First-principles data

crystal; symmetry; case; experiment; method; remark; result
Mg₂MoN₂Br; P6̄m2, hexagonal; fixed Mg₂MoN₂Cl cell; -; DFT (PBEsol); doubtful; N(E) within ~0.2 eV of EF 0.379 states/eV per atom
TiW2NbO8; P2/m; +3% biaxial strain in the (010) plane; -; r2SCAN meta-GGA; -; N(E) within ~0.4 eV of EF 0.453 states/eV per atom
V-Mo compound VMo₄; Fmmm, orthorhombic; -3% [100] uniaxial strain; -; DFT (PBE); -; "N(E) within ~0.2 eV of EF 0.584 states/eV per atom; strain energy 17.59 meV/atom; uniaxial normal stress (compression negative) -12.00 GPa"
cubic sodium selenoantimonate; -; biaxially strained by +2.4% in the (001) plane; -; DFT (PBE); without LO-TO splitting; highest Γ-point phonon frequency 241 1/cm
Ba₂ZrHfO₆ (barium zirconium hafnium oxide); Fm3̄m, cubic; fixed Ba₂ZrTiO₆ cell; -; MACE-MPA-0 (machine-learned potential); -; bulk elastic modulus 202 GPa
RbVCl₃ (rubidium vanadium chloride); P6₃/mmc, hexagonal; -; a = 7.051, c = 5.985 Å (diffraction); DFT (PBE); -; "cell parameter a 7.143 Å; cell parameter along the c axis 6.241 Å; mass density 2.924 g cm⁻³; mean nearest-neighbour (NN) spacing 2.708 Å; shortest bond length from Rb to its first coordination sphere 3.573 Å; distance from Rb to its farthest first-shell neighbor 3.808 Å"
Nb₂SeC; Imm2, orthorhombic; fixed Nb₂SC cell; -; DFT (PBEsol); -; "mean nearest-neighbour (NN) spacing 2.312 Å; ⟨dNN⟩ (Se site, 6-fold coordination) 2.497 Å"
Cd₅S₄Se; R3m, rhombohedral; 6 GPa; -; Stillinger-Weber (force field); -; volume per atom 23.2 Å³ per atom
marcasite-type ruthenium diphosphide; Pnnm, orthorhombic; biaxially strained by +3% in the (100) plane; -; HSE06@PBE; -; calculated minimum vertical band gap 1.696 eV
In₂ScAlO₆ (indium scandium aluminum oxide); P4/mmm, tetragonal; -; -; DFT (PBE); -; N(E) within ~0.2 eV of EF 0.390 states/eV per atom
Fe-Pt-Ni compound FePtNi₂; R3̄m, rhombohedral; -; -; DFT (PBEsol); doubtful: it includes the strain energy of another functional's geometry; formation energy per atom 0.02 eV/atom
NaLaZr₂O₆ (sodium lanthanum zirconium oxide); P4/mmm, tetragonal; -; -; SevenNet-l3i5 (machine-learned potential); -; lowest optical phonon frequency at Γ (imaginary shown as negative) -113.7 1/cm
HfW2TiO8; Pmmm; -2.4% biaxial strain in the (010) plane; -; r2SCAN meta-GGA; -; "N(E) within ~0.4 eV of EF 0.542 states/eV per atom; strain energy 25.96 meV/atom; mean in-plane stress σ∥ (positive = tensile) -15.76 GPa"
copper aluminum oxide; P6₃/mmc, hexagonal; fixed CuGaO₂ cell; -; r2SCANh; -; calculated Eg 2.82 eV
Bi₂Se₃O₁₀; C2/c, monoclinic; (001) in-plane biaxial strain of -3.6%, no out-of-plane cell relaxation; -; DFT (PBE); -; "mean nearest-neighbour (NN) spacing 1.790 Å; shortest bond length from Bi to its first coordination sphere 2.270 Å; distance from Bi to its farthest first-shell neighbor 2.287 Å"
body-centered cubic lithium; -; -; a = 3.47 Å (bcc), density = 0.53 g/cm³; DFT (PBE); -; "cell parameter a 3.430 Å; mass density 0.571 g cm⁻³; mean nearest-neighbour (NN) spacing 2.970 Å"
marcasite iron disulfide; Pnnm, orthorhombic; biaxially strained by +2% in the (001) plane; -; r2SCAN meta-GGA; -; electron band mass 1.54 m0
zirconium disulfide; Pca2₁, orthorhombic; +0.75% [100] uniaxial strain; -; r2SCAN meta-GGA; -; volume per atom 20.3 Å³ per atom
tungsten triselenide; P4/ncc, tetragonal; (001) in-plane biaxial strain of -1.5%, no out-of-plane cell relaxation; -; r2SCAN+D3(BJ); -; calculated minimum vertical band gap 0.509 eV
Tl₄GeSnF₁₂; P3̄m1, trigonal; -; -; MACE-MPA-0 (machine-learned potential); -; "C44 6.57 GPa; ν_VRH 0.363; longitudinal sound speed in the polycrystalline material 2.341 km s⁻¹; transverse sound velocity vt of the polycrystalline aggregate 1.085 km s⁻¹; elastic Debye temperature θD 139.4 K"
CdZnSe2; P3m1; -; -; DFT (PBEsol); doubtful: the differences between the cells may be largely numerical noise or rounding; electron band mass 0.07 m0
TaNbV₂O₁₀ (tantalum niobium vanadium oxide); P4, tetragonal; -; -; DFT (PBE); doubtful; electron band mass 0.93 m0
yttrium chromite; Pnma, orthorhombic; (001) in-plane biaxial strain of -1.5%, no out-of-plane cell relaxation; unstrained YCrO3 (orthorhombic perovskite, Pnma): ordered moment = 2.45 μB (for Cr, 12 K, neutron powder diffraction); WC; not the ground state; highest spin magnetic moment among all atomic sites 2.649 Bohr magnetons
ZrSn₂SSe₅; -; atomically thin sheet; -; DFT (PBE); -; "mean nearest-neighbour (NN) spacing 2.680 Å; thickness t measured between outermost atomic centres 3.240 Å; cell parameter a 3.808 Å; b-axis length 19.96 Å; ⟨dNN⟩ (Zr site, 6-fold coordination) 2.721 Å"
Cd₄SSeTe₂; Pm, monoclinic; 1 GPa; -; DFT (PBE); -; "cell parameter a 7.289 Å; b-axis length 4.448 Å; cell parameter along the c axis 7.703 Å; mass density 5.425 g cm⁻³; mean nearest-neighbour (NN) spacing 2.657 Å; shortest bond length from Cd to its first coordination sphere 2.553 Å"
CdMnS₂ (cadmium manganese sulfide); Cm, monoclinic; uniaxial strain ∥ [010]: -2.4%, transverse dimensions constant; -; DFT (PBEsol); -; "highest spin magnetic moment among all atomic sites 4.046 Bohr magnetons; strain energy 3.614 meV/atom; uniaxial normal stress (compression negative) -2.056 GPa"
PO2; Fm-3m; -; -; DFT (PBE); -; "density of states at the Fermi energy 0.390 states/eV per atom; mean Fermi speed 4.743 10⁵ m/s"
Ca2In2O5; Ima2; -; -; r2SCAN meta-GGA; -; volume per atom 14.2 Å³ per atom
In₂Al₂As₃Sb; Pm, monoclinic; -; -; DFT (PBEsol); doubtful; harmonic average of the effective mass of holes over crystal directions 0.089 m0
SnF₂Br₂; Cmmm, orthorhombic; biaxially strained by +1.2% in the (010) plane; -; rVV10; doubtful; harmonic average of the effective mass of holes over crystal directions 4.058 m0
B1 lithium fluoride; -; 10 GPa; -; DFT-LDA; doubtful; harmonic average of the effective mass of holes over crystal directions 2.176 m0
Li-Mg-Zn compound LiMg₂Zn; Fm3̄m, cubic; -; -; PET-OMAD-S (machine-learned potential); -; volume per atom 17.6 Å³ per atom